Crystal & Space group & Case & Theory & Remark & Result & observed \\
\hline
KHgBr$_3$ & Pm-3m, #221 & - & PET-MAD-S 1.6 (machine-learned potential) & - & bulk modulus B$_0$ 28 GPa & - \\
IrCoNi$_4$Al$_6$ & I4mm, #107 & - & DFT (r2SCAN) & - & density of states within about 0.4 eV of the Fermi energy 0.472 states/eV per atom; polycrystalline shear modulus in the Voigt-Reuss-Hill approximation 86.67 GPa; Hill-averaged Young's modulus 225.7 GPa; C11 338.0 GPa; C12 72.89 GPa; C13 158.9 GPa & - \\
CoPtNi$_2$Ag$_4$ & I4mm, #107 & - & EAM (force field) & - & lowest zone-center optical phonon frequency (negative if imaginary) 91.48 cm^-1 & - \\
Sr$_2$ZnO$_2$Cl$_2$ & C2/m, #12 & - & hybrid DFT (HSE06) & - & volume per atom 20.7 Å^3/atom & - \\
FeCo2Ge4 & C2/m & - & BEEF-vdW & - & total magnetic moment per atom 0.11 Bohr magnetons per atom & - \\
K2Ti4O9 & C2/m & - & hybrid DFT (HSE06) & - & d$_{min}$(K–first shell) 2.690 Å; distance from K to its farthest first-shell neighbor 3.520 Å & - \\
LiBSe2 & I-42d & - & DFT-PBEsol & - & volume per atom 17.5 Å^3/atom & - \\
Al$_4$SiC$_4$ & P6$_3$mc, #186 & under 4.5 GPa & r2SCAN-L & - & volume per atom 10.9 Å^3/atom & Al4SiC4 (P63mc) at ambient pressure: volume 11.20 Å³/atom (298 K, diffraction) \\
C$_3$H$_{12}$InN & R3m, #160 & - & HSE06+D3 & - & theoretical direct band gap 6.188 eV & - \\
YLuTi$_2$O$_6$ & P$\bar{3}$m1 & on the lattice of YLuAl2O6 & DFT (r2SCAN) & - & reflectivity R(λ = 589 nm) 29.35 %; refractive index n (λ = 589 nm) 1.159; 589 nm extinction coefficient 1.378; refractive index n (λ = 193 nm) 2.262; 193 nm extinction coefficient 0.779 & - \\
Ni$_2$PdAl & P4/mmm, #123 & fixed PdPt$_2$Al cell & DFT-PBEsol & - & average nearest-neighbor distance 2.724 Å; average Ni-site bond length (12 nearest neighbors) 2.732 Å & - \\
Co$_2$BiSbO$_6$ & R-3, #148 & ferromagnetic configuration & hybrid DFT (HSE06) & - & total magnetic moment per atom 0.60 Bohr magnetons per atom & - \\
Li$_3$AcAs$_2$ & P-3m1, #164 & - & WC & - & conduction-band effective mass 0.25 m0 & - \\
lead barysilite (Pb$_3$Si$_2$O$_7$) & - & - & MS-PBEl & doubtful: it includes the strain energy of another functional's geometry & ΔE$_f$ -1.91 eV/atom & - \\
Ga2Se3 & P61 & -0.5% biaxial strain in the (10-10) plane & PET-OMat-S (machine-learned potential) & - & E(ε) − E(0) 0.277 meV per atom; average in-plane stress (σ$_{xx}$ + σ$_{yy}$)/2 (tensile > 0) -0.338 GPa & - \\
Ca2Lu3ScO8 & Cm & - & hybrid DFT (HSE06) & - & theoretical E$_{gap}$ 4.68 eV & - \\
Cr$_2$S$_3$Se & P3m1, #156 & (0001) biaxial strain, ε = -0.5% & PBEsol+DMFT & - & largest screened d-shell local moment in the paramagnetic phase 0.076 Bohr magnetons; max. instantaneous d moment 1.945 Bohr magnetons & - \\
FeIr$_2$Zn & P4/mmm, #123 & - & DFT-PBEsol & not the ground state & volume per atom 13.0 Å^3/atom & - \\
MgCdRh$_8$Zn$_4$Ge$_2$ & I4/mmm, #139 & - & DFT (r2SCAN) & - & cell length a 6.024 Å; unit cell dimension c 12.23 Å; crystal density 10.23 g/cm^3; average nearest-neighbor distance 2.589 Å & - \\
cubic CaVO$_3$ & Pm-3m, #221 & - & DFT (r2SCAN) & - & volume per atom 10.9 Å^3/atom & - \\
SnTe & I4/mmm, #139 & - & hybrid DFT (HSE06) & - & density of states within about 0.2 eV of the Fermi energy 0.095 states/eV per atom & - \\
Zn3PbHg2S6 & P1 & - & hybrid DFT (HSE06) & - & crystal density 5.756 g/cm^3; average nearest-neighbor distance 2.419 Å; cell length a 6.673 Å; unit-cell parameter b 7.051 Å; unit cell dimension c 7.050 Å; average Pb-site bond length (4 nearest neighbors) 2.827 Å & - \\
NbW2Al & I41/amd & - & r2SCAN+SOC & - & volume per atom 16.1 Å^3/atom & - \\
MgCd$_2$Zn$_2$O$_5$ & Cm, #8 & - & DFT-PBEsol & - & hole conductivity effective mass (directional harmonic mean) 0.310 m0 & - \\